Cd$_5$Co$_5$Sr$_2$ in P$\bar{6}$m2
functional: DFT (PBE)
density ρ: 7.039 g/cc
mean nearest-neighbour distance: 2.653 Å
lattice constant a: 5.689 Å
cell length c: 8.687 Å
mean first-shell distance at the Co site: 2.670 Å

alpha′-Ag$_3$In
functional: DFT (PBE)
V/N: 19.0 A^3/atom
measured: volume = 17.79 Å³/atom (diffraction)

MoO$_9$W$_2$ in Cmmm
functional: PET-OMAD-S (machine-learned potential)
V/N: 15.0 A^3/atom

F$_4$MgSr in P4/mmm
functional: WC
calculated electronic band gap: 5.81 eV

LiFe2CuO6 in R32, on the lattice of LiOs2CuO6
functional: DFT (PBE)
net magnetization: 0.58 Bohr magnetons per atom

CGe$_3$Si$_3$Sn in Cm, under uniaxial strain of +1.2% in the [001] direction
functional: PET-MAD-S 1.6 (machine-learned potential)
V/N: 19.8 A^3/atom

Ca4CCl4 in I4/mmm
functional: PET-OMAD-S (machine-learned potential)
V/N: 21.1 A^3/atom

Zr2CN in P-3m1
functional: DFT-LDA
remark: doubtful: it includes the strain energy of another functional's geometry
E − E(P3m1 ordering): 15.75 meV per atom